Simulation summary

GGA-PBEsol run on RuCo3Si8 (space group C2/m) (remark: doubtful: it includes the strain energy of another functional's geometry) finished: formation enthalpy = -0.5 eV/atom
GGA-PBEsol run on Ni2TlS2 (space group I4/mmm) (remark: doubtful: it includes the strain energy of another functional's geometry) finished: formation enthalpy = -0.4 eV/atom
HSEsol run on C2SiTi (space group P3m1) finished: calculated lowest direct bandgap = 1.583 eV
PBE+U run on Li2Mn2Al2O7 (space group P-31c) finished: net magnetization = 0.6 μB/atom
GGA-PBEsol run on MoSiC2 (space group P3m1), at 4 GPa finished: change in cell volume = -1.686 %
LAK run on Ti2SiGeO8 (space group Imm2), on the lattice of Sn2SiGeO8 finished: CBM effective mass = 1.39 m₀
GGA-PBE run on AlBiLa2O6 (space group Fm-3m) (remark: doubtful: it includes the strain energy of another functional's geometry) finished: formation enthalpy = -2.4 eV/atom
GGA-PBE run on B2 MnNi (space group Pm-3m) (remark: not the ground state) finished: volumetric mass density = 7.756 g/cm³, mean nearest-neighbor separation = 2.509 angstrom, a = 2.898 angstrom, Ni-site bond length averaged over the 8 nearest neighbours = 2.509 angstrom [measured: a = 2.98 Å (diffraction)]
MACE-MPA-0+D3(BJ) (machine-learned potential) run on GaInO6Sc2 (space group P-3m1) finished: formation enthalpy = -2.7 eV/atom
GGA-PBEsol run on Ag3AuIn (space group R3m) finished: calculated bandgap = 0.0 eV
r²SCAN run on CuTe (space group P63/mmc) finished: atomic volume = 25 A^3/atom [measured: CuTe (Pmmn): volume = 21.37 Å³/atom (diffraction)]
r²SCAN run on C3GeSi4 (space group Amm2), under uniaxial strain of +0.8% in the [010] direction finished: longest Ge bond length in the first coordination shell = 2.225 angstrom, average transverse strain = -0.183 %
GGA-PBEsol run on FeHS2 (space group Cmcm) (remark: doubtful) finished: longest H bond length in the first coordination shell = 1.624 angstrom
GGA-PBE run on InGaPAs (space group R3m), +0.5% biaxial strain in the (0001) plane finished: a = 4.162 angstrom, c lattice constant = 20.23 angstrom, volumetric mass density = 4.769 g/cm³, mean nearest-neighbor separation = 2.465 angstrom, shortest Ga–neighbor distance in the first coordination shell = 2.383 angstrom, longest Ga bond length in the first coordination shell = 2.532 angstrom
GGA-PBE run on Bi2ClO4Y (space group P4/mmm) finished: CBM effective mass = 0.26 m₀
PET-OMat-S (machine-learned potential) run on AuAg2AsS4 (space group P-42m) finished: formation enthalpy = 0.0 eV/atom